First-principles data

Within r2SCAN, V4CN3 [Pm-3m, No. 221] (under uniaxial strain of -3.6% in the [001] direction) (remark: doubtful) is found to have an energy relative to the unstrained cell of 27.07 meV/atom.
WZrO5 [Pm, No. 6] (+2% biaxial strain parallel to (001)) was studied in GLLB-SC (remark: doubtful), where its electron effective mass equals 0.89 m_e.
Hf3SnPb2O9 [P4/mmm, No. 123] was studied in PBE, where its density equals 9.406 g/cm³, its mean distance to the nearest neighbour equals 2.244 Å, its lattice constant a equals 4.148 Å, its lattice constant c equals 12.44 Å and its mean distance from the Hf site to its 6 nearest neighbours equals 2.074 Å.
PtNbS4 [P2/m, No. 10] was studied in PBE+D3(BJ), where its volume equals 19 Å³/atom.
Al9Ir2 [P21/c, No. 14] (under uniaxial strain of -2.4% in the [001] direction) was studied in LDA, where its theoretical band gap equals 0.0 eV.
Within PBE, InAu4Ge [P-6m2, No. 187] is found to have a density of states within about 0.2 eV of the Fermi level of 0.325 states/eV per atom.
A sheet of BiSbTe3 (+1.5% biaxial strain in its plane) was studied in HSE06@PBE (remark: doubtful), where its ionization potential equals 5.3 eV.
ordered In0.5Ga0.5N [P-4m2, No. 115] (under uniaxial strain of -1% in the [100] direction) was studied in HSE06@PBE, where its theoretical band gap equals 1.1 eV. In experiments on In0.5Ga0.5N (alloy, wurtzite, P63mc), the band gap is 1.75 eV (film, 295 K, optical absorption).
TiSiO4 [Cmmm, No. 65] (-0.8% biaxial strain parallel to (001)) was studied in TASK, where its theoretical smallest direct gap equals 1.922 eV.
Within LDA, ordered W0.5Mo0.5O2 [P-3m1, No. 164] is found to have a hole mass (harmonic mean over directions) of 0.520 m_e.
Ta3HfC4 [Pm-3m, No. 221] (under 5 GPa) was studied in PET-OMAD-S (machine-learned potential), where its lowest optical phonon at the zone centre (negative if imaginary) equals 122.2 cm⁻¹.
tetragonal PbTiO3 [P4mm] (at 16 GPa) was studied in r2SCAN, where its volume equals 11 Å³/atom. As measured, PbTiO3 (P4mm) at ambient pressure has a volume of 12.63 Å³/atom (diffraction).
ordered In0.5Ga0.5As [P3m1, No. 156] was studied in SevenNet-l3i5 (machine-learned potential), where its shear modulus (Hill average) equals 24.57 GPa, its Young's modulus (Hill average) equals 63.33 GPa, its elastic constant C11 equals 83.00 GPa, its elastic constant C12 equals 33.10 GPa, its elastic constant C13 equals 31.85 GPa and its elastic constant C33 equals 89.89 GPa.
Within PBEsol, a sheet of GeSn3O4 is found to have a theoretical smallest direct gap of 2.668 eV.
HgMg5Te6 [P3m1, No. 156] was studied in LDA (remark: doubtful), where its lattice constant c equals 22.02 Å.
Ga3N2P [P3m1, No. 156] was studied in PBEsol, where its formation energy equals -0.3 eV/atom.
Within PBEsol, FeCo2Sn3 [Cmmm] (+1% uniaxial strain along [100]) is found to have a longest distance from Fe to its first shell of neighbours of 2.653 Å and a mean transverse strain of -0.257 %.
Within HSE06@PBE, Cd3K2Te4 [P-43m, No. 215] (under 1 GPa) is found to have a theoretical band gap of 1.6 eV. In the lab, Cd3K2Te4 (phase not stated) at ambient pressure shows a band gap of 2.26 eV.
Within GFN1-xTB (tight binding), PbSi3C2Ge2 [P3m1] is found to have a volume of 17 Å³/atom.
Zr3SiO8 [Immm, No. 71] was studied in r2SCAN, where its formation energy equals -3.4 eV/atom.
Within revTPSS, TiHf2N3 [P2/m, No. 10] (remark: doubtful: it includes the strain energy of another functional's geometry) is found to have a formation energy of -1.8 eV/atom.
Within PBE, YLuAl2O6 [P-3m1] (+0.8% biaxial strain in the (0001) plane) is found to have a hole mass (harmonic mean over directions) of 1.176 m_e, an energy relative to the unstrained cell of 0.934 meV/atom and a mean in-plane stress, positive in tension of 1.760 GPa.
ZrO2 [Pca21, No. 29] was studied in LDA, where its theoretical band gap equals 3.7 eV. Experimentally, ZrO2 (phase not stated) has a band gap of 5.6 eV.
ReW3Se8 [P-6m2, No. 187] was studied in PBE+D3(BJ), where its density of states within about 0.4 eV of the Fermi level equals 0.246 states/eV per atom, its spin polarisation near the Fermi level equals 14.66 % and its largest spin moment on one atom equals 0.281 μB.